Computed values

compound	space group	system	theory	remark	result	expt.
Mg4Zn3O7	C2/m	-	r2SCAN+D3(BJ)-ATM	-	atomic volume 9.4 Å3/atom	-
Li2PtOsO6	R-3	Ta on the Os site, 1 out of 4	PET-OMAD-S (machine-learned potential)	-	energy of substitution -6.15 eV	-
galena (PbS)	Fm-3m	(001) surface, 15.0 Å film	GGA-PBE	-	E_vac − E_CBM 3.53 eV	PbS (Fm-3m): electron affinity = 4.6 eV (300 K)
CrZrN2	P4/mmm	(110) surface, 8.8 Å thick	GGA-PBEsol	-	nearest-neighbor distance averaged over all atoms 2.102 Å; film thickness measured between the outermost atomic centers 6.688 Å; smallest interatomic separation 2.032 Å	-
iron sesquioxide	R-3c	(0001) surface, 8.9 Å thick	GGA-PBEsol	-	density of states within about 0.2 eV of the Fermi energy 0.833 states/eV per atom; spin polarization ratio near the Fermi energy -79.72 %; largest atomic spin magnetic moment 3.639 μB	-
WMo2C3	P-6m2	-	GGA-PBEsol	-	density of states within about 0.2 eV of the Fermi energy 0.190 states/eV per atom	-
elemental silicon	-	neutral O interstitial, supercell size: 32 atoms, reference: pure elements	GGA-PBEsol	-	formation energy -2.55 eV	-
Sb2Se2Te	R-3m	-	r2SCAN+D4	-	atomic volume 29.0 Å3/atom	Sb2Se2Te (R3m): volume = 28.79 Å³/atom (diffraction)
matlockite-type PbFBr	-	I on the Br site, 1 out of 8	WC	doubtful: it includes the strain energy of another functional's geometry	energy of substitution 0.55 eV	-
Al2NP	R-3m	(11-20) surface, 4.7 Å thick	GGA-PBEsol	-	density of states within about 0.2 eV of the Fermi energy 0.316 states/eV per atom	-
calcite-type aluminium orthoborate	-	Si on the Al site, 1 out of 8	r²SCAN	-	cell spin magnetic moment 1 μB; largest atomic spin magnetic moment 0.298 μB	-
HfZrBr8	P2	-	MACE-MPA-0+D3(BJ) (machine-learned potential)	-	atomic volume 32.0 Å3/atom	-
NaYF4	R-3m	(11-20) surface, 3.8 Å film	HSEsol	-	computed lowest direct band-gap energy E_dir 8.460 eV	-
CuGaSiO4	Cc	Mn substituting for Cu, 1 in 6	r²SCAN	-	lattice constant a 6.071 Å; b 10.40 Å; c 5.686 Å; ⟨d_NN⟩ (dopant site, 3-fold coordination) 2.041 Å; atomic volume change ΔΩ/Ω_0 1.088 %	-
K3TaO8	I-42m	neutral K-site vacancy (4-fold site), supercell size: 24 atoms, reference: pure elements	r²SCAN	-	formation energy 4.64 eV	-
Mg4TeSSe2	I-42m	-	GW (G₀W₀@PBEsol)	-	computed band gap E_g 3.72 eV	-
MgZn3O4	P3m1	(11-20) surface, 6.6 Å thick	GGA-PBE	-	valence band maximum below the vacuum level 5.91 eV	-
RuIr	P-6m2	(11-20) surface, 9.5 Å thick	GGA-PBEsol	-	nearest-neighbor distance averaged over all atoms 2.584 Å; film thickness measured between the outermost atomic centers 7.872 Å; smallest interatomic separation 2.560 Å	-
NaAlSi	P4/nmm	(100) surface, 8.2 Å thick	GGA-PBEsol	-	valence band maximum below the vacuum level 3.32 eV	-
NbTi3O8	Cmmm	-	SCAN	-	density of states within about 0.4 eV of the Fermi energy 0.504 states/eV per atom	-
TiMoCS	P-6m2	-	PET-OMat-S (machine-learned potential)	-	wavenumber of the lowest-lying optical phonon at the Brillouin zone centre (negative if imaginary) 89.40 cm⁻¹	-
smithsonite (zinc(II) carbonate)	-	neutral Zn-site vacancy, supercell of 40 atoms	r²SCAN	-	computed max. energy gap near E_F 4.451 eV; computed electronic gap between occupied and empty levels 0.000 eV	-
CdZnSSe	P3m1	neutral S-site vacancy, supercell size: 36 atoms, reference: pure elements	PET-MAD-S 1.6+D3(BJ) (machine-learned potential)	-	formation energy 3.59 eV	-
BiSb3Te6	-	neutral Sb-site vacancy (site 2 of 3) in a sheet, supercell of 20 atoms	LDA	doubtful: the moment doesn't fit the electron count, so bands are partly filled on this k-mesh	computed max. energy gap near E_F 0.627 eV; computed electronic gap between occupied and empty levels 0.000 eV	-